DFT results

According to r2SCAN, cubic Ca2 Cu1 H6 Ni1 (space group Fm-3m) has a formation energy from the elements of -0.45 eV/atom.
According to r2SCAN+rVV10, orthorhombic Be1 F4 Fe1(010) surface (space group Cmcm) has a surface energy of 0.63 J/m^2.
According to r2SCAN, MnOs (space group Pm-3m) (remark: the magnetic order is undecided) has a net spin moment of 1.51 Bohr magnetons per atom.
According to a learned potential, on a structure that the potential relaxed and DFT didn't, triclinic Re1 S4 Tc1 Tl2 (space group P1) has an equilibrium volume V_0 from ML force field relaxation only (no DFT relaxation) of 23.26 A^3/atom, a MLIP formation energy (MLIP-relaxed structure, no DFT relaxation) of -0.497 eV/atom and a machine-learned force field energy above the hull of competing phases (MLFF-optimised geometry, not optimised by DFT) of 33 meV per atom.
At the PBEsol level, rhombohedral Ca2 Cu6 Mg2 Zn9 (space group R-3m) shows a line resistivity at 8 nm linewidth and 300 K (square cross-section) of 25.8 micro-ohm cm.
According to HSE06 with spin-orbit coupling, In3AlGeSiAs4 (space group Pmn21) has a DOS effective mass of electrons in the n region of 0.22 m_0 and a calculated difference between the lowest direct and fundamental band gaps (E_dir − E_g) of 0.00 eV.
At the r2SCAN+rVV10 level, monoclinic ordered SnTe0.5Se0.5 (space group P21) shows a formation energy from the elements of -0.36 eV/atom.
At the HSE06 level, orthorhombic LiBO2 (lithium metaborate) (space group Pnma) shows a calculated bandgap of 7.08 eV. In the lab, LiBO2 (P21/c) shows an optical gap of 7.56 eV (vacuum-UV transmission cutoff).
According to r2SCAN, the (01-14) surface of Mg2HfZr3N6 (space group P3m1) has a surface energy of 1.81 J/m^2.
According to r2SCAN, K2NaTlZn6O8 (space group P21) has a mass density of 5.15 g/cm^3 and an energy above the convex hull of competing phases of 43 meV per atom.
At the Boltzmann equation in r2SCAN level, GeSiO4 (space group C2221) (temperature: 300) shows an average κ_L (r2SCAN, 300 K) of 5.08 W m⁻¹ K⁻¹, a worst-direction phonon thermal conductivity k_ph at 300 K (Boltzmann transport, r2SCAN) of 3.88 W m⁻¹ K⁻¹, an anisotropy factor κ_lat(max)/κ_lat(min) at T = 300 K from the BTE with the r2SCAN meta-GGA of 1.80, an average frequency-normalised phonon linewidth at 300 K (Boltzmann transport, r2SCAN) of 2.70 % and a wave-like tunneling fraction of the lattice thermal conductivity at 300 K from the Boltzmann transport equation with r2SCAN of 9.00 %.
According to HSE06+D3, HfI2 (space group P63/mmc) has a calculated direct band gap of 1.38 eV, a mass density of 8.61 g/cm^3 and an energy above the convex hull of competing phases of 10 meV per atom.
At the r2SCAN+rVV10 level, orthorhombic Ba1 Ge1 N5 P1 Sn1 (space group P212121) shows a formation energy from the elements of -0.63 eV/atom.
At the HSE06 with spin-orbit coupling where it matters, at 300 K level, trigonal As2 Te2 W1 (space group P3m1) shows a HSE06 hole DOS mass of 1.03 m_0.
According to r2SCAN, RhVO4 (space group P43) has a mean atomic volume of 10.3 A^3/atom.
At the r2SCAN+rVV10 level, the (120) surface of In3GaN4 (space group Pmn21) shows a surface energy of 1.81 J/m^2.
At the r2SCAN level, orthorhombic As1 Ga1 Ge1 Si3(100) surface (space group P212121) shows a surface energy of 1.17 J/m^2.
At the HSE06 level, orthorhombic As1 Cd1 Ga1 S1 (space group Pmm2) (carriers: holes) shows a HSE06 hole effective mass along the lightest direction of 0.11 m_0, an assured valence-band density of states effective mass at the HSE06 level of 0.71 m_0, a HSE06 hole complexity factor of 4.3, an assured N_v*K* for holes (HSE06) of 4.3 and a min[E_VB1(k) − E_VB2(k)] for the top two valence bands near the VBM (HSE06) of 0.22 eV.
According to HSE06, rhombohedral Al1 H6 Li1 Os1 (space group R3) has a mean atomic volume of 9.4 A^3/atom.
At the r2SCAN level, rhombohedral C3 N2 Nb2 Ti3(01-18) surface (space group R3m) shows a surface energy of 2.48 J/m^2.
At the r2SCAN level, Ta3WSe2 (space group P4mm) shows a net spin moment of 0.00 Bohr magnetons per atom.
At the r2SCAN+rVV10 level, the (211) surface of Rb4O (space group I4/mmm) shows a surface energy of 0.15 J/m^2.
At the r2SCAN+rVV10 level, rhombohedral Pb1 Po1 Sn1 Te1 (space group R3m) shows a shear modulus of 22 GPa and an E of 55 GPa.
At the r2SCAN+rVV10 level, cubic zirconium oxysulfide shows a mean atomic volume of 15.5 A^3/atom. Experimentally, ZrOS (P213) has a volume of 15.40 Å³/atom (diffraction).